| Compound | Symmetry | Case | lab value | Functional | Remark | Result |
|---|---|---|---|---|---|---|
| FeInO3 | R32 | at 4 GPa | - | DFT (PBEsol) | - | largest on-site spin moment 3.493 Bohr magnetons |
| orthorhombic K$_{2}$VF$_{7}$ | Pmmn, #59 | - | - | r2SCAN meta-GGA | - | largest on-site spin moment 0.000 Bohr magnetons |
| orthorhombic AgNiPbO$_{4}$ | Imma, #74 | - | - | PBE+U | - | largest on-site spin moment 1.670 Bohr magnetons |
| hexagonal VIr$_{3}$B$_{4}$ | P6$_{3}$/m, #176 | - | - | DFT (PBE) | - | largest on-site spin moment 1.460 Bohr magnetons |
| Sr2Mn3In4Pb | P-4m2 | - | - | DFT (PBE) | - | largest on-site spin moment 3.950 Bohr magnetons |
| cubic Lu$_{6}$Fe$_{7}$Cu$_{16}$ | Fm$\bar{3}$m, #225 | - | - | DFT (PBE) | - | largest on-site spin moment 2.730 Bohr magnetons |
| hexagonal K$_{3}$V$_{2}$F$_{9}$ | P$\bar{6}$2c, #190 | - | - | PBE+U | - | largest on-site spin moment 1.890 Bohr magnetons |
| Sr3LaCoO6 | R-3c | - | - | PBE+U | - | largest on-site spin moment 0.000 Bohr magnetons |
| tetragonal CsK$_{3}$Cr$_{2}$F$_{12}$ | P$\bar{4}$m2, #115 | - | - | PBE+U | - | largest on-site spin moment 2.010 Bohr magnetons |
| tetragonal AgFe$_{2}$BiO$_{4}$ | P4/nmm, #129 | - | - | r2SCAN meta-GGA | - | largest on-site spin moment 3.600 Bohr magnetons |
| tetragonal Li$_{2}$MnF$_{6}$ | P4$_{2}$/mnm, #136 | - | - | HSE03 | - | largest on-site spin moment 2.879 Bohr magnetons |
| tetragonal Pr$_{2}$CuO$_{4}$ | I4/mmm, #139 | - | ordered moment 0.45 μB (single crystal, for Cu, 20 K, single-crystal neutron diffraction) | DFT (PBEsol) | - | largest on-site spin moment 1.688 Bohr magnetons |
| orthorhombic VIrSi | Pnma, #62 | - | - | DFT (PBE) | - | largest on-site spin moment 0.000 Bohr magnetons |
| monoclinic H$_{2}$NiSO$_{5}$ | C2/c, #15 | - | - | DFT (PBE) | - | largest on-site spin moment 1.637 Bohr magnetons |
| CuMnO2 | C2/m | - | ordered moment 3.03 μB (for Mn, 4 K, neutron powder diffraction) | DFT (PBEsol) | not the ground state | largest on-site spin moment 3.631 Bohr magnetons |
| orthorhombic Ba$_{2}$ScFeO$_{5}$ | Imma, #74 | - | - | r2SCAN meta-GGA | - | largest on-site spin moment 3.820 Bohr magnetons |
| monoclinic MnVAs$_{2}$Br$_{2}$ | Pm, #6 | at 0.5 GPa | - | DFT (PBEsol) | - | largest on-site spin moment 2.881 Bohr magnetons |
| trigonal WVSeTe$_{3}$ | P3m1, #156 | - | - | r2SCAN+rVV10 | - | largest on-site spin moment 1.149 Bohr magnetons |
| Eu3In2O5F2 | I4/mmm | on the lattice of Ba3In2O5F2 | - | DFT (PBEsol) | - | largest on-site spin moment 6.893 Bohr magnetons |
| orthorhombic Rb$_{4}$Co$_{3}$ZnF$_{12}$ | Cmmm, #65 | - | - | PBE+U | - | largest on-site spin moment 2.790 Bohr magnetons |
| rhombohedral CrFe$_{3}$O$_{6}$ | R3, #146 | - | - | BLYP | - | largest on-site spin moment 3.753 Bohr magnetons |
| monoclinic Ti$_{3}$VO$_{8}$ | Cm, #8 | -3% biaxial strain in the (001) plane | - | r2SCAN meta-GGA | - | largest on-site spin moment 0.953 Bohr magnetons; E$_{strain}$ 23.92 meV atom⁻¹; average in-plane stress (tensile positive) -10.31 GPa |
| monoclinic TiVO$_{4}$ | Cm, #8 | +3% uniaxial strain along [010], other dimensions held | - | DFT (PBE) | - | largest on-site spin moment 1.006 Bohr magnetons; E$_{strain}$ 8.715 meV atom⁻¹; uniaxial tensile stress (negative in compression) 7.944 GPa |
| tetragonal KNaFeF$_{4}$ | I4mm, #107 | - | - | PBE0 | - | largest on-site spin moment 3.390 Bohr magnetons |